Simulation summary

## InGaNAs (space group R3m), (11-20) surface, 3.8 Å film
PBE results
conduction band minimum below the vacuum level: 3.74 eV

## BiSbTe3, neutral Bi antisite on the Sb site in a sheet, 20-atom cell
PBEsol results
E_vac − E_VBM: 5.22 eV

## Lu2PBi (space group R-3m), (11-20) surface, 4.0 Å film
PBE results
theoretical smallest valence-to-conduction band gap at the same k-point: 0.968 eV

## Ge2BiSbTe2Se3 (space group Cm, monoclinic)
MACE-MPA-0 (machine-learned potential) results
mean atomic volume: 30.2 Å3/atom

## AgP2SbSe6 (space group C2)
PBE results
theoretical smallest valence-to-conduction band gap at the same k-point: 1.104 eV

## WSSe, Bi-on-S substitution in a sheet, 1 in 12
HSE06 results
remark: doubtful: the step to a band edge, which was taken from another method's bands, may not hold here
theoretical energy gap between occupied and unoccupied states: 0.387 eV

## Li2AuGa (space group F-43m, cubic), Pb-on-Ga substitution, 25% Pb
PBEsol results
near-Fermi-level density of states (DOS, window half-width ≈ 0.4 eV): 0.273 states/eV per atom

## HfZr2N3(10-10) surface (space group P-3m1, trigonal), 8.3 Å film
PBEsol results
electron work function: 3.79 eV

## Hf3ZrC2N2 (space group Pmm2), neutral N vacancy (next to 6 Hf), 32-atom cell
PBEsol results
near-Fermi-level density of states (DOS, window half-width ≈ 0.4 eV): 0.226 states/eV per atom

## ordered In0.75Al0.25Sb0.75P0.25 (space group Pmm2, orthorhombic)
MACE-MPA-0 (machine-learned potential) results
heat of formation: -0.15 eV per atom

## L1₁-ordered PtCu
PBE results
near-Fermi-level density of states (DOS, window half-width ≈ 0.2 eV): 0.414 states/eV per atom
average Fermi velocity: 7.558 10⁵ m/s

## HfSSe (space group C2/m, monoclinic)
HSE06@PBE results
theoretical smallest valence-to-conduction band gap at the same k-point: 1.628 eV

## AlVC2 (space group P3m1, trigonal), Ti-on-vanadium substitution (4-fold site), 1 in 8
PBEsol results
unit-cell edge length a: 3.404 Å
cell parameter along the c axis: 8.404 Å
mean distance between the dopant and its 4 nearest neighbours: 2.097 Å
change in average atomic volume: 0.840 %

## HfZr5N8 (space group I-4)
PET-OMat-S (machine-learned potential) results
mean atomic volume: 15.9 Å3/atom

## WMo3N2 (space group Imm2), (100) surface, 6.3 Å film
PBE results
specific surface energy: 2.05 J/m2

## AuSn3 (space group P4/mmm), (110) surface, 6.3 Å film
LDA results
remark: doubtful: it includes the strain energy of another functional's geometry
specific surface energy: 0.62 J/m2

## LiBeAs(001) surface (space group P4/nmm, tetragonal), 12.1 Å film
LDA results
E_vac − E_VBM: 3.40 eV

## ordered ZnSe0.25S0.75 (space group P-43m, cubic)
LDA results
mean atomic volume: 19.4 Å3/atom

## LaYO3 (lanthanum yttrium oxide) (space group P3m1, trigonal), (11-20) face, 5.7 Å film
PW91 results
remark: doubtful: it includes the strain energy of another functional's geometry
specific surface energy: 1.25 J/m2

## MgSn2O5 (space group Cmcm), (001) surface, 5.1 Å film
PBE+D3(BJ) results
conduction band minimum below the vacuum level: 5.52 eV

## anti-ThCr2Si2-type La2BiO2, Lu-on-La substitution, 10% Lu
PBEsol results
near-Fermi-level density of states (DOS, window half-width ≈ 0.4 eV): 0.172 states/eV per atom

## B2NP (space group P3m1), (11-20) surface, 4.3 Å film
PBE results
conduction band minimum below the vacuum level: 5.23 eV

## Hf4BNO2 (space group P2/m, monoclinic)
PBE results
near-Fermi-level density of states (DOS, window half-width ≈ 0.4 eV): 0.290 states/eV per atom

## C (carbon) (space group Fd-3m, cubic), (111) face, 4.1 Å film, hydrogen-capped
HSE03 results
theoretical smallest valence-to-conduction band gap at the same k-point: 3.677 eV
experiment: C (Fd-3m): smallest direct gap 7.06 eV (extrapolated to 0 K, by spectroscopic ellipsometry, on type IIa diamond, or 7.14 eV by another analysis of the spectra)

## ordered InP0.5As0.5(11-20) surface (space group R3m, rhombohedral), 8.5 Å film
MACE-MPA-0 (machine-learned potential) results
specific surface energy: 0.49 J/m2

## Zr4Co4BiSb3 (space group P-43m)
PBEsol results
mean atomic volume: 18.5 Å3/atom

## Na4SnS4 (sodium tetrathiostannate) (space group P-421c, tetragonal), (001) face, 7.0 Å film
WC results
theoretical band gap: 2.14 eV
experiment: bulk Na4SnS4 (tetragonal, second modification): band gap 3.25 eV

## TaRuN (space group P4/nmm, tetragonal)
PBE results
mean atomic volume: 12.2 Å3/atom

## Ti2Sn(11-20) surface (space group P63/mmc, hexagonal), 7.0 Å film
PBE results
near-Fermi-level density of states (DOS, window half-width ≈ 0.2 eV): 1.285 states/eV per atom

## cubic Laves phase ScIr2, neutral Ir vacancy, 24-atom cell
PBEsol results
average nearest-neighbor outward relaxation at the defect site: -0.030 Å
maximum displacement of a host atom from its unrelaxed position: 0.033 Å

## ZrCoH3 (zirconium cobalt hydride) (space group Cmcm, orthorhombic), (100) face, 7.1 Å film
PBE results
net spin moment: 0.16 μ_B/atom

## ordered Sn0.5Si0.5O2(100) surface (space group P-421m, tetragonal), 6.8 Å film
r²SCAN results
mean nearest-neighbour (NN) spacing: 1.740 Å
slab thickness d between the centres of the outermost atoms: 6.460 Å
closest atom–atom distance: 1.634 Å